First-principles data

HSE06 hybrid DFT gives tetragonal V2HfCaO8 [I-4m2, #119] a lattice constant a of 6.980 Å, a lattice constant c of 6.105 Å, a density of 5.007 g/cm³, a mean distance to the nearest neighbour of 1.788 Å and a shortest distance between two atoms of 1.696 Å.
optB88-vdW predicts that the point defect V(Ir)^0 in orthorhombic IrAsTe [Pmn21, #31] (24-atom cell, chemical potentials of the pure elements) (remark: doubtful: it includes the strain energy of another functional's geometry) has a defect formation energy of 2.24 eV.
OFR2 gives inverse Heusler CoFe2Ge a density of states within about 0.4 eV of the Fermi level of 0.539 states/eV per atom, a spin polarisation near the Fermi level of 11.43 % and a largest spin moment on one atom of 2.656 μB.
DFT (PBEsol) gives the point defect Li(Ag) in tetragonal AgTa8 [I4/mmm, #139] (site fraction 1/5) a density of states within about 0.4 eV of the Fermi level of 0.914 states/eV per atom.
HSE06 hybrid DFT predicts that tetragonal CuMoTi2(110) [P4/mmm, #123] (4.5 Å slab) (remark: doubtful: it includes the strain energy of another functional's geometry) has a surface energy of 2.11 J/m².
HSE06 hybrid DFT predicts that monoclinic Zn3HgBe2S6(100) [C2, #5] (11.1 Å slab) has a surface energy of 0.49 J/m².
DFT-LDA predicts that the (001) surface of La4YSe5 [I4/m] (9.0 Å film) (remark: doubtful) has a density of states within about 0.2 eV of the Fermi level of 0.473 states/eV per atom.
DFT (PBEsol) predicts that monoclinic SnPbS2(010) [C2/m, #12] (8.2 Å slab) (remark: doubtful: the cells may differ in a second way, such as a distortion that only some of them made, so their differences needn't come from the stated change) has a surface energy of 0.29 J/m².
r2SCAN+SOC gives tetragonal ordered Hf0.8Zr0.2C(110) [I4/mmm, #139] (6.9 Å slab) a density of states within about 0.2 eV of the Fermi level of 0.139 states/eV per atom.
r2SCAN meta-GGA predicts that orthorhombic RhNb [Pmma, #51] has a volume of 15.7 Å³ per atom. As measured, RhNb (Pmma) has a volume of 15.25 Å³/atom (diffraction).
r2SCAN meta-GGA predicts that the point defect V(N)^0 in hexagonal Hf3N [P6322, #182] (24-site supercell) has a mean outward shift of the defect site's first shell of neighbours of 0.024 Å and a largest shift of a host atom of 0.045 Å.
r2SCAN meta-GGA gives monoclinic CuRuO4(010) [P21/c, #14] (8.7 Å slab) a surface energy of 0.80 J/m².
r2SCAN meta-GGA predicts that the (100) surface of AgZnAsO4 [I-4] (7.5 Å film) has a theoretical band gap of 1.66 eV.
rVV10 gives a sheet of PtSSe [C2/m] (3 layers) an ionization potential of 5.39 eV.
r2SCAN-L gives tetragonal In4AuPd15 [P4/mmm, #123] a density of states within about 0.4 eV of the Fermi level of 0.799 states/eV per atom.
PET-OMAD-S (machine-learned potential) gives tetragonal InScLa [P4/nmm, #129] an elastic constant C11 of 66.89 GPa, an elastic constant C12 of 40.31 GPa, an elastic constant C13 of 39.28 GPa, an elastic constant C33 of 72.62 GPa and an elastic constant C44 of -10.70 GPa.